Computed values

* SnSb$_2$Te$_4$, Bi$_{\mathrm{Sn}}$ center in a sheet, +1% in-plane biaxial strain, 1 in 4 substituted: MACE-MPA-0+D3(BJ) (machine-learned potential) substitution energy E$_{sub}$ 0.15 eV
* (001)-oriented alpha-cristobalite silicon dioxide surface, 6.9 Å thick layer: HSEsol EA 3.78 eV [experiment: SiO2 (amorphous): electron affinity = 0.9 eV (300 K, approximate)]
* ordered GaP$_{0.5}$Sb$_{0.5}$ (P3m1, #156): PBE average volume per atom 25.3 Å3/atom
* ordered Sn$_{0.75}$Ge$_{0.25}$O$_2$ (Cmmm, #65), V$_{\mathrm{O}}$[0] center (site 1 of 3), simulation box of 24 atoms: PBE average outward breathing displacement of the defect's nearest neighbours -0.002 Å, maximum atomic displacement in the host lattice 0.416 Å
* Ga$_6$N$_5$As (P3m1, #156): PET-MAD-S 1.6 (machine-learned potential) G$_H$ 75.19 GPa, Hill-averaged Young's modulus 194.0 GPa, elastic constant C$_{11}$ 249.8 GPa, elastic constant C$_{12}$ 112.7 GPa, elastic constant C$_{13}$ 88.76 GPa, elastic constant C$_{33}$ 306.1 GPa
* W$_2$GaCuO$_8$ (P2, #3): r2SCAN+D3(BJ) calculated largest energy gap near the Fermi level 0.691 eV, calculated energy separation between the highest filled and lowest empty states 0.691 eV
* calcite-type chromium(III) borate, Sn$_{\mathrm{Cr}}$ center, 1-in-8 replacement: PBEsol total spin moment per cell 21.97 Bohr magnetons, maximum atom-resolved spin moment 2.541 Bohr magnetons
* InLaSr$_2$ (Fm-3m, #225): LDA electronic DOS in a window of about ±0.4 eV centered on the Fermi energy 1.629 states/eV per atom
* In$_3$P$_2$Sb (P2, #3): PBE calculated energy separation between the highest filled and lowest empty states 0.000 eV
* tetragonal bismuthyl iodide (P4/nmm, #129): PBE+D3 calculated band gap E$_g$ 1.57 eV [experiment: band gap = 1.71 eV (powder, optical absorption edge)]
* TiMo3N2 (Imm2), (010) surface, 8.4 Å film: PBEsol E$_{vac}$ − E$_F$ 3.94 eV
* 3C-elemental silver: MACE-MPA-0 (machine-learned potential) G$_H$ 26.23 GPa, Hill-averaged Young's modulus 71.15 GPa, elastic constant C$_{11}$ 100.3 GPa, elastic constant C$_{12}$ 73.51 GPa, elastic constant C$_{44}$ 40.99 GPa [experiment: shear modulus = 27 GPa, Young's modulus = 83 GPa (fcc), C11 = 122 GPa (cubic, 298 K), C12 = 91.5 GPa (single crystal, 293 K, ultrasonic), C44 = 46.12 GPa (single crystal, 293 K, adiabatic)]
* Sn, (111) film, about 8 Å thick, with Sb for the outermost Sn: r2SCAN electronic DOS in a window of about ±0.2 eV centered on the Fermi energy 0.553 states/eV per atom
* ordered SrZr$_{0.5}$Ti$_{0.5}$O$_3$ (Fm-3m, #225): PBE ΔE$_f$ -3.22 eV atom⁻¹
* chalcostibite CuSbS2 (Pnma), (010) surface, 3.8 Å film: PBE+D3 EA 4.17 eV [experiment: CuSbS2 (Pnma): electron affinity = 3.43 eV (XPS)]
* SnO$_2$ (stannic oxide) (P3$_2$21, #154), (0001) face, 10.4 Å thick layer: MACE-MPA-0 (machine-learned potential) surface energy σ 0.35 J/m2
* Pd$_2$Co$_3$, film with its surfaces parallel to the (001) planes, film thickness ~8 Å, {210}-oriented with respect to the parent cubic axes, Cu in place of the outermost Pd: PBEsol electronic DOS in a window of about ±0.2 eV centered on the Fermi energy 1.144 states/eV per atom, spin polarization near E$_F$ -70.94 %, maximum atom-resolved spin moment 1.834 Bohr magnetons
* (010)-oriented Zn$_2$BeS$_2$Se surface (Imm2, #44), 11.1 Å thick layer: revPBE+D3(BJ) calculated band gap E$_g$ 2.74 eV
* PdPtSi$_2$ (Pmc2$_1$, #26), Au$_{\mathrm{Pt}}$ center, 1-in-8 replacement: PBEsol unit-cell parameter a 3.549 Å, unit-cell parameter b 5.996 Å, c-axis length 5.573 Å, average distance from the impurity site to the 10 nearest atoms 2.698 Å, ΔV$_{atom}$/V$_{atom}$ 0.800 %
* ZrHf$_2$S$_6$ (C2/m, #12): HSE06@PBE calculated band gap E$_g$ 1.67 eV
* AlGaNAs (P3m1, #156), Ga$_{\mathrm{Al}}$[0] center (site 1 of 3), simulation box of 36 atoms: PBE electronic DOS in a window of about ±0.4 eV centered on the Fermi energy 0.161 states/eV per atom
* Li$_4$OI$_2$ (I4/mmm, #139), isolated sheet, 1 layer thick: PBEsol+D3(BJ) calculated band gap E$_g$ 4.48 eV
* ZrTiSi4 (F222), neutral Si vacancy (next to 9 Si, 3 Ti and 2 Zr), 36-atom cell: PBE average outward breathing displacement of the defect's nearest neighbours -0.064 Å, maximum atomic displacement in the host lattice 0.928 Å
* α-MgCl2 (R-3m), sheet, 2 layers: PBE+D3(BJ) calculated lowest direct bandgap 5.948 eV [experiment: bulk MgCl2 (R-3m): band gap = 9.2 eV]